First-principles data

crystal  symmetry  case  theory  remark  result  measured
Fe4Ni8In3Ga  Pm-3m  -  MACE-MPA-0 (machine-learned potential)  -  atomic volume 13.3 Å³/atom  -
WNi7  P-6m2  -  rVV10  doubtful: it includes the strain energy of another functional's geometry  E_form 0.01 eV/atom  -
MnIrCoPb  F-43m  on the lattice of MnIrCoGe  DFT-HSE06  -  B0 325 GPa  -
L21 InAu2Ce  -  -  AM05  -  atomic volume 21.4 Å³/atom  volume 22.28 Å³/atom (diffraction)
Re2SSeTe2  R3m  -  DFT-r2SCAN  doubtful: it includes the strain energy of another functional's geometry  E_form -0.01 eV/atom  -
Al6Te2Se3S  P3m1, trigonal  (0001) plane strained biaxially by +2%  HSE06+D3  -  unit-cell parameter a 3.894 angstrom; unit-cell parameter c 25.15 angstrom; crystallographic density Dx 3.450 g/cc; average distance from each atom to its closest neighbor 2.510 angstrom; shortest Te nearest-neighbour distance 2.619 angstrom; longest Te bond length in the first coordination shell 2.619 angstrom  -
Pt2TaS4Te2  C2/m, monoclinic  -  DFT-PBEsol  -  atomic volume 22.1 Å³/atom  -
ordered Ge1.5Si1.5N4  R3, rhombohedral  -  DFT-PBEsol  -  calculated min. direct gap 3.121 eV  -